Task: estimate the DFT-PBEsol result for rhombohedral CrRbSe₂ [R3m].
Answer: lowest optical phonon frequency at Γ (imaginary shown as negative) 48.63 cm-1

Q: What does hybrid DFT (HSE06) give for monoclinic dicopper tin trisulfide (at 3 GPa)?
A: The calculated bandgap is 0.9 eV.

Q: What does DFT (LDA) give for monoclinic AlAsGa₃N₃ [Cm] (remark: doubtful: it includes the strain energy of another functional's geometry)?
A: The ΔH_f is -0.6 eV/atom.

Task: estimate the r2SCAN+SOC result for hexagonal InPt₃ [P6₃/mmc].
Answer: cell volume per atom 16 Å³/atom
Experimentally, InPt3 (Pm-3m) has a volume of 15.86 Å³/atom (diffraction).

Q: What does DFT (r2SCAN) give for orthorhombic AsGa₄Sb₃ [Pmm2] (at the lattice parameters of In₄AsSb₃) (remark: without LO-TO splitting)?
A: The top zone-centre optical mode is 182 cm-1.

Q: What does DFT (r2SCAN) give for zinc-blende GaSb [F-43m]?
A: The highest Γ-point phonon frequency of the simulation cell is 223.9 cm-1.

Q: What does DFT-PBEsol give for orthorhombic AsAu₂Na₄P [Amm2]?
A: The ΔH_f is -0.5 eV/atom.

Q: What does PET-OMat-S (machine-learned potential) give for rhombohedral IrRbS₂ [R3m]?
A: The compression modulus is 67 GPa.

Q: What does DFT-PBEsol give for Ti2AgNiAl2 [P-6m2]?
A: The elastic stiffness c33 is 174.6 GPa, the elastic stiffness c44 is 45.23 GPa, the intraband plasma frequency ω_p (isotropic average) is 4.143 eV, the intraband plasma energy for polarisation parallel to the basal plane is 2.277 eV, the bare c-axis plasma frequency ω_p,c is 6.413 eV and the ⟨ρλ⟩ (orientational average) is 9.964 10⁻¹⁶ Ω m².

Task: estimate the PET-OMAD-S (machine-learned potential) result for fcc elemental tin.
Answer: elastic stiffness c11 49.64 GPa, elastic stiffness c12 55.20 GPa and elastic stiffness c44 11.81 GPa

Task: estimate the HSE06+D3(BJ) result for HfZrS3Te [P3m1] (-0.75% biaxial strain in the (0001) plane).
Answer: cell volume per atom 23 Å³/atom

Q: What does mBEEF give for Ca2NI [P63/mmc] (+3% biaxial strain in the (10-10) plane)?
A: The calculated lowest direct band-gap energy E_dir is 2.798 eV.